Calculated properties

## AgSn₂TeSe₃ in R3̄m, neutral Se on the Ag site, 28-site supercell, all Δμ = 0 relative to the elemental phases
PET-OMat-S (machine-learned potential) results
defect formation energy: 0.7 eV

## AuAl in I4/mcm, (110) surface, 12.3 Å film
PBEsol results
surface energy: 0.8 J/m²

## HgZnSeTe in P3m1
PBEsol results
lowest optical phonon at the zone centre (negative if imaginary): 19.87 cm⁻¹

## MgLa₂Zn₄Si₃ in P4̄m2
PBEsol results
elastic constant C33: 131.0 GPa
elastic constant C44: 59.94 GPa
Poisson's ratio (Hill average): 0.244

## YCuP in I4₁md
LDA results
remark: doubtful: it includes the strain energy of another functional's geometry
energy of formation: -1.1 eV per atom

## InGa3P3Sb in Pmm2, Sn substituting for Sb, 1 in 4
PBEsol results
density of states within about 0.4 eV of the Fermi level: 0.086 states/eV per atom

## Ba₂SrAlO in P4/mmm
SevenNet-l3i5 (machine-learned potential) results
shear modulus (Hill average): 15.79 GPa
Young's modulus (Hill average): 40.33 GPa
elastic constant C11: 54.36 GPa
elastic constant C12: 15.47 GPa
elastic constant C13: 20.24 GPa
elastic constant C33: 50.18 GPa

## Ba₂SrO₃ in Fddd, N on the O site (site 1 of 2), 1 in every 12 substituted
LDA results
remark: doubtful
calculated widest gap near the Fermi level: 1.139 eV

## Ti₂PtPdGa₂ in P6̄m2, Pb on the Ga site (next to 3 Pd, 2 Pt and 6 Ti), 1 in every 12 substituted
r2SCAN results
substitution energy: 1.5 eV

## Y3Ru2Ni in P4/mmm, neutral Y vacancy (14-fold site), 24-atom cell, from the pure elements
r2SCAN+rVV10 results
remark: doubtful: a label or description may not fit the structure that was computed
defect formation energy: 5.5 eV

## Cr₂Ni₉Sn in P4/mmm, neutral Ni vacancy defect (site 4 of 4), 48-site supercell, all Δμ = 0 relative to the elemental phases
r2SCAN results
defect formation energy: 1.3 eV

## (100) BaCuBiAs surface in P4/nmm, 4.4-Å-thick slab
PBEsol results
mean distance to the nearest neighbour: 2.700 Å
distance between the film's outermost nuclei: 2.601 Å
shortest distance between two atoms: 2.362 Å

## La₃Ru in Pnma, Zr on the La site (site 1 of 2), doped with 8.33% zirconium
r2SCAN results
density of states within about 0.4 eV of the Fermi level: 1.110 states/eV per atom

## (110) Ag₃Cu₇ surface in P4/mmm, 4.0-Å-thick slab
r2SCAN+rVV10 results
remark: doubtful
density of states within about 0.2 eV of the Fermi level: 0.262 states/eV per atom

## ordered Mn₃Si₁.₅Ge₀.₅ in R3m
r2SCAN results
density: 5.723 g/cm³
mean distance to the nearest neighbour: 2.464 Å
lattice constant a: 5.094 Å
lattice constant c: 18.85 Å
mean distance from Ge to its 6 nearest neighbours: 2.479 Å
mean distance from Si to its 6 nearest neighbours: 2.518 Å

## ordered Ga₀.₂₅Al₀.₇₅As in P3m1, neutral As vacancy defect (site 4 of 8), 64-site supercell
r2SCAN+D3(BJ)-ATM results
calculated gap between filled and empty levels: 0.000 eV

## Al2S3 in C2/m, (100) surface, 14.9 Å film
LAK results
ionization potential: 6.6 eV

## hcp Ca in P63/mmc, (0001) surface, 12.8 Å film
HSE06 results
work function: 3.1 eV
experiment: Ca (Fm-3m): work function = 2.87 eV

## YHfSb in P4/nmm, neutral H interstitial defect, 24-site supercell
MN12-SX results
density of states within about 0.4 eV of the Fermi level: 0.566 states/eV per atom

## Pt₂In₃ in P3̄m1
r2SCAN+D3(BJ) results
density of states within about 0.4 eV of the Fermi level: 0.231 states/eV per atom

## ordered Hg₀.₂₅Zn₀.₇₅Se₀.₇₅Te₀.₂₅ in P3m1, Br on the Te site, 1 in every 4 substituted
MACE-MPA-0 (machine-learned potential) results
substitution energy: -1.0 eV

## Li₄UO₅ in I4/m, H on the O site (next to 5 Li and 1 U), 1 in every 20 substituted
PBEsol results
lattice constant a: 6.716 Å
lattice constant c: 4.402 Å
mean distance from the doped site to its 6 nearest neighbours: 2.252 Å
change in volume per atom: 0.741 %

## Mn9Si2Ge in P-3m1
HSE06 results
density of states within about 0.4 eV of the Fermi level: 0.554 states/eV per atom
spin polarisation near the Fermi level: -54.76 %
largest spin moment on one atom: 4.337 μB

## Ba₄SrGaAl₅ in P6̄m2, neutral Al vacancy defect (6-fold site), 33-site supercell
PBEsol results
density of states within about 0.4 eV of the Fermi level: 0.703 states/eV per atom